LDA run on CGaMoRe (P-3m1), in the unit cell of MoMnGaC finished: density of electronic states g(E) within roughly 0.2 eV on either side of the Fermi level = 0.741 states/eV per atom
MACE-MPA-0 (machine-learned potential) run on Fe5ScTa4 (P4/mmm) finished: elastic modulus C44 = 71.43 GPa, polycrystalline Poisson's ratio ν (Hill average) = 0.313, longitudinal sound speed in the polycrystalline material = 4.836 km s⁻¹, aggregate shear-wave velocity V_S = 2.523 km s⁻¹, θ_D^el = 345.0 K
PBEsol+SOC run on CaLaSe2 (P4/mmm), biaxial ε_∥ = +0.75%, (001) plane finished: cell volume per atom = 26.8 Å³/atom
LDA (VWN) run on FeNi (R-3m) finished: density of electronic states g(E) within roughly 0.2 eV on either side of the Fermi level = 1.066 states/eV per atom, mean magnitude of the group velocity on the Fermi surface = 3.225 10⁵ m/s, spin polarisation of the electronic states near the Fermi level = -28.75 %, highest spin magnetic moment among all atomic sites = 2.254 Bohr magnetons; vs observed: FeNi (alloy, Fm-3m): ordered moment 2.6 μB (for Fe, neutron diffuse scattering)